Simulation summary

PET-MAD-S 1.6 (machine-learned potential) gives Zn2GaPN4 in I-4, No. 82 ((001) plane strained biaxially by +3%, remaining dimensions unchanged) a minimum optical phonon frequency ω_min at the Γ point (imaginary modes negative) of 168.1 1/cm.
rVV10 predicts that Hf3Te2 in I4/mmm, No. 139 ([100] axis strained uniaxially by +1.5%) has a D(E) averaged from about 0.2 eV below to about 0.2 eV above E_F of 0.555 states/eV per atom, a strain energy per atom of 1.499 meV atom⁻¹ and a uniaxial stress (tension positive) of 1.269 GPa.
HSE12s predicts that RbTlI2O6 in Pm, No. 6 (remark: without LO-TO splitting) has a highest phonon wavenumber at q = 0 (without LO–TO splitting) of 856 1/cm.
PET-OMat-S (machine-learned potential) gives Ir2MnAl in P4/mmm, No. 123 a minimum optical phonon frequency ω_min at the Γ point (imaginary modes negative) of 106.6 1/cm.
rVV10 gives WMo2S5Te in P3m1, No. 156 ((0001)-plane biaxial strain: +1%) a strain energy per atom of 2.678 meV atom⁻¹ and an average in-plane stress (tensile positive) of 2.192 GPa.
DFT-PBEsol predicts that Mg3HgO4 in P-6m2, No. 187 (remark: doubtful: two programs disagree under PBEsol) has a minimum optical phonon frequency ω_min at the Γ point (imaginary modes negative) of -166.2 1/cm.
MACE-MPA-0 (machine-learned potential) gives TiCu4Al in Cmmm, No. 65 a bulk modulus B of 149 GPa.
PET-OMAD-S (machine-learned potential) predicts that Ge5Si3 in R3m, No. 160 ([11-20] axis strained uniaxially by +2.4%) has a V/N of 21.8 Å3/atom.
When HgIn2Se4 (I-4) is measured, the volume is 28.00 Å³/atom (diffraction). DFT-PBEsol gives mercury indium selenide (HgIn2Se4) in P-42m, No. 111 a V/N of 28.3 Å3/atom.
DFT-PBEsol predicts that Cu2ZnI4 in I-42m has a m_e* of 0.21 m0.
PET-OMat-S (machine-learned potential) predicts that CoCu7 in Fm-3m (remark: not the ground state) has an enthalpy of formation of 0.08 eV atom⁻¹.
optB88-vdW predicts that NaSrSb in F-43m (remark: without LO-TO splitting) has a highest phonon wavenumber at q = 0 (without LO–TO splitting) of 147 1/cm.
DFT-PBEsol predicts that NiSn in P6_3/mmc, No. 194 (keeping the PtSn lattice) has a minimum optical phonon frequency ω_min at the Γ point (imaginary modes negative) of 86.84 1/cm.
DFT (r2SCAN) gives Ba2AlTaO6 in Fm-3m a minimum optical phonon frequency ω_min at the Γ point (imaginary modes negative) of 140.6 1/cm.
PET-OMAD-S (machine-learned potential) gives MoN in P63/mmc a minimum optical phonon frequency ω_min at the Γ point (imaginary modes negative) of 116.8 1/cm.
MACE-MPA-0 (machine-learned potential) predicts that LaPbO2Br in I4mm, No. 107 ((001)-plane biaxial strain: -1%) has a strain energy per atom of 1.842 meV atom⁻¹ and an average in-plane stress (tensile positive) of -1.332 GPa.